Simulation summary

Within HSE06+D3(BJ), C₆H₄N₂Se (space group P2₁/c) (at 1.5 GPa) is found to have a calculated lowest direct bandgap of 4.196 eV.
Measurements on CuAlBr4 (P-42c) find an optical gap of 4.39 eV (powder, diffuse reflectance onset). CuAlBr₄ (space group I4̄) was studied in B1WC, where its calculated lowest direct bandgap equals 4.046 eV.
Within DD-r2SCANH, VNO₂F₆ (space group Cmmm) (at 1 GPa) is found to have a calculated lowest direct bandgap of 7.627 eV.
Within DD-RSH-CAM, C₄F₄S₃ (space group P1̄) is found to have a calculated lowest direct bandgap of 5.289 eV.
Lu₂NiZnO₆ (space group C2/m) was studied in vdW-DF-cx, where its calculated lowest direct bandgap equals 1.034 eV.
Within HSE06, Cd₂Ge₂Sb₃P (space group C2) is found to have a calculated lowest direct bandgap of 0.455 eV.
Within PBEsol, Cs₂SiF₆ (space group Fm3̄m) (+1% biaxial strain in the (111) plane) is found to have a calculated lowest direct bandgap of 7.144 eV.
As measured, unstrained Bi2Te2Se (R-3m) has a band gap of 0.29 eV (maximum of Bi2Te3-Bi2Se3 solid solutions, near this composition). tetradymite-type Bi₂Te₂Se (space group R3̄m) (-0.75% uniaxial strain along [1-100]) was studied in HSE06+D3, where its calculated lowest direct bandgap equals 0.664 eV, its E_strain equals 0.327 meV atom⁻¹ and its uniaxial tensile stress (negative in compression) equals -0.413 GPa.